Compound, Space group, Method, V/N [Å³ per atom], measured
chalcopyrite cadmium germanium arsenide, -, r²SCAN, 25.3, -
luberoite (Pt5Se4), -, r2SCAN+D3, 18.5, volume 18.35 Å³/atom (diffraction)
L10 FePt, P4/mmm, rev-vdW-DF2, 13.7, volume 13.80 Å³/atom (diffraction)
W10O29, P2/m, HSEsol, 13.5, volume 13.67 Å³/atom (diffraction)
L12 YPt3, Pm-3m, BEEF-vdW, 17.9, volume 16.84 Å³/atom (diffraction)
FeTe2O5Br, No. 14, PBE+U, 17.8, "volume 16.67 Å³/atom (291 K, diffraction)"
spinel zinc chromite, -, revTPSS, 10.3, "volume 10.32 Å³/atom (298 K, diffraction)"
hexagonal hafnium diboride, -, rev-vdW-DF2, 9.9, volume 9.90 Å³/atom (diffraction)
lithium iodide, No. 225, AM05, 26.7, volume 27.00 Å³/atom (diffraction)
cubic CoSe2, Pa-3, rev-vdW-DF2, 16.3, volume 16.76 Å³/atom (diffraction)
Ca10Ge16B6O51, No. 32, r2SCAN+D3, 11.2, -
GaBa2Se4, No. 14, revTPSS, 30.8, -
Li3N, P6/mmm, AM05, 10.9, volume 11.36 Å³/atom (diffraction)
B11 AgTi, -, DFT-LDA, 16.0, AgTi (P4/mmm): volume 17.17 Å³/atom (diffraction)
alpha-silver orthovanadate, -, LAK, 15.5, "volume 14.55 Å³/atom (153 K, diffraction)"
orthorhombic arsenic pentoxide, -, vdW-DF3-opt2, 12.4, volume 12.07 Å³/atom (diffraction)
LaCuOTe, P4/nmm, rev-vdW-DF2, 20.2, -
AuCu3-type Pt3Lu, -, r2SCAN+D4, 16.5, volume 16.33 Å³/atom (diffraction)
chrome carbide, No. 62, vdW-DF2, 9.3, volume 9.02 Å³/atom (diffraction)
Cu3MgO6H6Cl2, No. 164, LAK, 11.1, "volume 10.88 Å³/atom (293 K, diffraction)"
TiCu3LiS4, No. 215, r2SCAN+D4, 17.9, -
wolframite-type MgMoO4, P2/c, GGA-PBE, 11.2, "MgMoO4 (C2/m): volume 13.23 Å³/atom (293 K, diffraction)"
potassium tetraborate, No. 2, rVV10, 12.0, volume 11.92 Å³/atom (diffraction)
SrLiBO3, No. 14, revPBE+D3, 11.7, volume 11.64 Å³/atom (diffraction)
inyoite (CaB3O3(OH)5·4H2O), -, HSE06+D3, 8.2, -
2H-molybdenum diselenide, -, HSE06+D3, 18.8, -
olivine-type beryllium aluminate, -, "PET-MAD (a learned potential that was trained on r2SCAN), at its own relaxed structure and not DFT's", 8.1, volume 8.16 Å³/atom (diffraction)
α-manganese sulfide, No. 225, GGA-PBE, 16.9, volume 17.82 Å³/atom (diffraction)
antimony tetroxide, No. 33, HSE06+D3, 12.6, volume 12.90 Å³/atom (diffraction)
demicheleite-(Br) (BiSBr), Pnma, BEEF-vdW, 31.2, volume 26.00 Å³/atom (diffraction)
half-Heusler CoHfSb, -, MS2, 17.9, -
Ba2SmInSe5, Cmc21, PBE0, 30.7, "volume 29.67 Å³/atom (153 K, diffraction)"